First-principles data

Ba2ZnTeO6 (Fm-3m) by HSE06 => calculated electronic band gap 2.71 eV [measured: Ba2ZnTeO6 (12-layer polytype, R-3m): band gap 3.52 eV (powder, UV-visible absorption)]
Ge₃O₅ (#14) by r2SCAN => calculated electronic band gap 2.92 eV
HgVO3 (R-3c) by r2SCAN => calculated electronic band gap 0.00 eV
Ba₂Sr₃O₅ (#164) by r2SCAN => calculated electronic band gap 2.93 eV
NiAlO₂ (#21) by r2SCAN+U => calculated electronic band gap 1.56 eV
Zr₂MoO₇ (#14) by r2SCAN+rVV10 => calculated electronic band gap 0.00 eV
Cu₂MoO₃ (#1) by r2SCAN => calculated electronic band gap 0.00 eV
K2MnO4 (Pnma) by r2SCAN+U => calculated electronic band gap 0.27 eV
CaMn2P2 (I4/mmm) by HSE06 => calculated electronic band gap 0.72 eV
LiTi₂Fe₂Rh₄Ge₃ (#164) by PBEsol => calculated electronic band gap 0.00 eV
Cu₂PdGeO₅ (#2) by r2SCAN => calculated electronic band gap 0.49 eV
Pd₂HgPb (#225) by HSE06 => calculated electronic band gap 0.00 eV